Simulation summary

Q: What does DFT (r2SCAN) give for Zn<sub>7</sub>PdCa<sub>2</sub> [P-4m2]?
A: The resistivity × MFP, worst axis is 25.5 ×10⁻¹⁶ Ω m².

Task: estimate the DFT (r2SCAN) result for SnGa<sub>3</sub>Cu<sub>4</sub>Ca<sub>2</sub> [P-4m2].
Answer: Sn 5s orbital occupancy per atom 1.4, E<sub>F</sub>-referenced center of mass of the occupied Sn 5s partial DOS -7.66 eV, Sn 5p orbital occupancy per atom 3.2 and E<sub>F</sub>-referenced center of mass of the occupied Sn 5p partial DOS -3.24 eV

Task: estimate the DFT (r2SCAN) result for Ga<sub>5</sub>CoTi [P4/mmm].
Answer: real part of the relative permittivity at 633 nm 6.2 and ε<sub>2</sub> at 633 nm 20

Task: estimate the DFT (r2SCAN) result for Ni<sub>9</sub>TiSc<sub>2</sub> [P4/mmm].
Answer: V<sub>zz</sub>(Sc) 0.07 ×10²¹ V/m², asymmetry parameter η of the Sc EFG tensor 0.00, magnitude of the Sc quadrupole coupling constant 0.354 MHz, highest NQR transition frequency for Sc 0.076 MHz, V<sub>zz</sub>(Ti) -0.32 ×10²¹ V/m² and asymmetry parameter η of the Ti EFG tensor 0.00

Task: estimate the r2SCAN+rVV10 result for La<sub>10</sub>As<sub>3</sub>Se<sub>7</sub> [C2/m].
Answer: shortest La–As distance 3.00 Å and shortest La–Se distance 3.05 Å

Task: estimate the r2SCAN+rVV10 result for PuCeAs<sub>2</sub> [P4/mmm].
Answer: L* (CIELAB colour) 67, a* coordinate in CIELAB color space 0.00, CIELAB b* 3 and C* (CIELAB color) 3

Q: What does DFT (r2SCAN) give for LiY4ZnAl2 [R-3m]?
A: The ħω_p is 2.55 eV, the root mean square (RMS) electron velocity on the Fermi surface is 2.87 ×10⁵ m/s, the product of electrical resistivity ρ and carrier mean free path λ is 23.4 ×10⁻¹⁶ Ω m², the lowest free-carrier plasma energy is 2.50 eV, the largest principal value of ω<sub>p</sub> is 2.65 eV and the resistivity × MFP along the best axis is 22.0 ×10⁻¹⁶ Ω m².

Task: estimate the r2SCAN+rVV10 result for (NH<sub>4</sub>)<sub>2</sub>PO<sub>3</sub>F·H<sub>2</sub>O [P2<sub>1</sub>/c].
Answer: volume 9 Å^3/atom
Experiment gives it a volume of 9.20 Å³/atom (diffraction).

Task: estimate the r2SCAN+rVV10 result for Bi<sub>2</sub>Ag<sub>3</sub>K<sub>2</sub>Rb [R-3m].
Answer: V<sub>zz</sub>(Rb) -0.44 ×10²¹ V/m², asymmetry parameter η of the Rb EFG tensor 0.00, magnitude of the Rb quadrupole coupling constant 1.43 MHz, highest NQR transition frequency for Rb 0.713 MHz, V<sub>zz</sub>(K) 1.84 ×10²¹ V/m² and asymmetry parameter η of the K EFG tensor 0.00

Q: What does DFT (r2SCAN) give for Sn<sub>4</sub>AgSc<sub>2</sub> [I4/mmm]?
A: The Im ε<sub>inter</sub> at ħω = 3 eV is 12 and the Im ε<sub>inter</sub> at ħω = 5 eV is 7.6.

Q: What does DFT (r2SCAN) give for YRh2Ga2 [I4/mmm]?
A: The magnitude of the Ga quadrupole coupling constant is 7.85 MHz and the highest NQR transition frequency for Ga is 3.93 MHz.

Task: estimate the hybrid DFT (HSE06) result for FeAsO<sub>4</sub> [P3<sub>1</sub>21].
Answer: calculated min. direct gap 4.45 eV

Task: estimate the hybrid DFT (HSE06) result for Sr2CdBiAs [Cmc21].
Answer: calculated electronic band gap 0.8 eV

Q: What does DFT (r2SCAN) give for Ba2AlH7 [C2/c]?
A: The 11 component of the elastic stiffness tensor in Voigt notation is 74.8 GPa, the 12 component of the elastic stiffness tensor in Voigt notation is 17.0 GPa, the 13 component of the elastic stiffness tensor in Voigt notation is 22.1 GPa, the 22 component of the elastic stiffness tensor in Voigt notation is 52.1 GPa, the 23 component of the elastic stiffness tensor in Voigt notation is 26.2 GPa and the 33 component of the elastic stiffness tensor in Voigt notation is 54.0 GPa.

Q: What does DFT (r2SCAN) give for ZnPO<sub>3</sub>F [P-1]?
A: The shortest P–O distance is 1.49 Å, the shortest P–F distance is 1.55 Å and the shortest Zn–O distance is 1.90 Å.

Task: estimate the DFT (r2SCAN) result for CaSrGe<sub>2</sub> [Pmc2<sub>1</sub>].
Answer: wavelength of the reflectance dip 430 nm and R at the reflectance dip 40 %